Computed values

tetragonal Sc₃PdSn₂ in P4/mmm by DFT-PBEsol → K_0 86 GPa
Sc3NiC4 in Immm, (100) surface, 8.5 Å film by DFT-HSE06 → average DOS within approximately ±0.2 eV of the Fermi level 0.207 states/eV per atom
orthorhombic SrZnGa (010) surface in Imm2, 11.3 Å film by DFT-HSE06 → calculated band gap 0.00 eV
tetragonal MgScNO in P4/mmm, neutral nitrogen vacancy defect, 32-atom cell, from the pure elements by r2SCAN+rVV10 (remark: doubtful: it includes the strain energy of another functional's geometry) → formation energy E_f 4.91 eV
tetragonal CaNbRh₂ (110) surface in P4/mmm, 4.4 Å film by DFT-r2SCAN → mean NN distance 2.639 Å, slab thickness between the outermost nuclei 2.709 Å, smallest interatomic separation 2.465 Å
cubic VCr₂Mn in F4̄3m by DFT-r2SCAN (remark: doubtful) → net magnetic moment μ 0.01 Bohr magnetons per atom
tetragonal PdTl₂Br₂Cl₄ in I4/mmm by PET-MAD-S 1.6 (machine-learned potential) → lowest ω_opt(Γ) (< 0 if imaginary) 27.22 cm⁻¹
monoclinic In₆AsSb₅ in C2 by DFT-r2SCAN → lattice constant a 6.485 Å, lattice constant b 19.43 Å, lattice constant c 6.484 Å
monoclinic CaMg₂Zn₉ (100) surface in C2/m, 8.5 Å film by HSEsol → calculated band gap 0.00 eV
rhombohedral Lu₆IrO₁₂ in R3̄ by DFT-r2SCAN → elastic stiffness c33 277.9 GPa, elastic stiffness c44 84.23 GPa, maximum atom-resolved spin moment 1.380 Bohr magnetons, ν_VRH 0.304, longitudinal wave speed c_L in a polycrystal 5.173 km s⁻¹, transverse acoustic velocity v_T in polycrystalline form 2.743 km s⁻¹
Sc6WSb2 in P31m, neutral Sc vacancy (11-fold site), 27-atom cell by DFT-r2SCAN → calculated highest occupied to lowest unoccupied eigenvalue gap 0.000 eV
tetragonal Li₂ZnSiS₄ in I4̄ by r2SCAN+D4 → volume per atom 19.1 Å³ per atom
orthorhombic ordered Sc₀.₂₅In₀.₂₅Al₀.₅N in Pmm2, cadmium substitutional on aluminum (site 1 of 2), 1 in 8 by mBJ → net spin magnetization integrated over the cell 0.926 Bohr magnetons, maximum atom-resolved spin moment 0.163 Bohr magnetons
tetragonal Sc₄CuAuAg₆ in I4mm by DFT-r2SCAN → density ρ 8.317 g/cm3, mean NN distance 2.851 Å, lattice constant a 4.960 Å, lattice constant c 17.66 Å, mean nearest-neighbour (NN) distance of gold for a coordination number of 10 2.876 Å, mean nearest-neighbour (NN) distance of copper for a coordination number of 10 2.865 Å
rhombohedral Sr₃ScRhO₆ in R3̄c, palladium substitutional on rhodium, 1 in 4 by DFT-r2SCAN → lattice constant a 9.694 Å, lattice constant c 11.07 Å, average nearest-neighbor distance at the 6-coordinate dopant site 2.112 Å, change in average atomic volume 0.561 %
tetragonal SrAl₂S₄ in I422 by HSE12 → calculated band gap 5.29 eV
monoclinic ordered Hf₀.₂₅Zr₀.₇₅S₂ in P2/m, two-dimensional (2D) nanosheet, 2 layers by HSE03 → calculated band gap 1.76 eV
trigonal Ti₂NbAl₃ (112̄0) surface in P3̄m1, 9.0 Å film by DFT-PBEsol → mean NN distance 2.662 Å, slab thickness between the outermost nuclei 7.155 Å, smallest interatomic separation 2.606 Å
tetragonal BaNbAs in P4/nmm, neutral native barium interstitial, 48-atom cell, from the pure elements by DFT-HSE06 (remark: doubtful: it includes the strain energy of another functional's geometry) → formation energy E_f 2.46 eV
monoclinic GaAl₂P₂Sb in Cm, neutral native gallium interstitial, 54-atom cell by DFT-r2SCAN → maximum host-atom displacement 0.162 Å
ZrSe3 in P21/m, Zn substituting for Se (site 2 of 3), 1 in 24 by r2SCAN+rVV10 (remark: doubtful: a label or description may not fit the structure that was computed) → mean shortest interatomic distance from the doping site 2.397 Å
triclinic HfTi₂O₆ in P1, neutral oxygen vacancy defect (site 1 of 6), 36-atom cell by PBEsol+DMFT → largest local d moment surviving at long times in the paramagnet 0.896 Bohr magnetons, max. d-shell μ_inst 1.377 Bohr magnetons
Nb5Mn4Ru in P4/mmm, (110) surface, 8.6 Å film by vdW-DF3-opt1 (remark: doubtful: it includes the strain energy of another functional's geometry) → surface formation energy 2.73 J/m2
tetragonal MnN, zinc substitutional on manganese, 1 in 16 by DFT-PBEsol → average DOS within approximately ±0.4 eV of the Fermi level 0.504 states/eV per atom, spin polarisation near the Fermi level 1.32 %, net spin magnetization integrated over the cell 4.272 Bohr magnetons, maximum atom-resolved spin moment 2.819 Bohr magnetons
hexagonal Zr₂TiAl₃ (101̄0) surface in P6₃/mmc, 4.7 Å film by DFT-HSE06 (remark: doubtful: it includes the strain energy of another functional's geometry) → surface formation energy 1.73 J/m2
cubic RhPdNiAl in F4̄3m, zinc substitutional on nickel, 1 in 8 by TASK (remark: doubtful) → net spin magnetization integrated over the cell 6.386 Bohr magnetons
orthorhombic LiMnO₂ in Fddd by DFT-HSE06 → calculated widest gap in the density of states around E_F 3.519 eV, calculated highest occupied to lowest unoccupied eigenvalue gap 3.519 eV, maximum atom-resolved spin moment 3.454 Bohr magnetons [expt.: LiMnO2 (Pmmn): ordered moment 3.69 μB (for Mn, at 11 K, by neutron diffraction, on a powder)]
rhombohedral LaFeO₃ (112̄0) surface in R3̄c, 10.9 Å film by DFT-PBEsol → net magnetic moment μ 0.65 Bohr magnetons per atom
hexagonal Sr₃Ca₂Al₅Sn in P6̄m2, cadmium substitutional on calcium, 16.7% Cd by AM05 → average DOS within approximately ±0.4 eV of the Fermi level 0.453 states/eV per atom
orthorhombic CrSbS₃ in Pnma, bromine substitutional on sulfur (next to 2 Cr and 1 Sb), 1 in 24 by DFT (LDA) (remark: doubtful: the moment doesn't fit the electron count, so bands are partly filled on this k-mesh) → net spin magnetization integrated over the cell 24.53 Bohr magnetons, maximum atom-resolved spin moment 3.257 Bohr magnetons
tetragonal MgHfNi₂Bi₂ (110) surface in I4̄2d, 6.5 Å film by optB88-vdW → electron work function 3.92 eV
YIn₆, film with its surfaces parallel to the (100) planes, about 10 Å thick by DFT-PBEsol (remark: doubtful) → average DOS within approximately ±0.2 eV of the Fermi level 0.534 states/eV per atom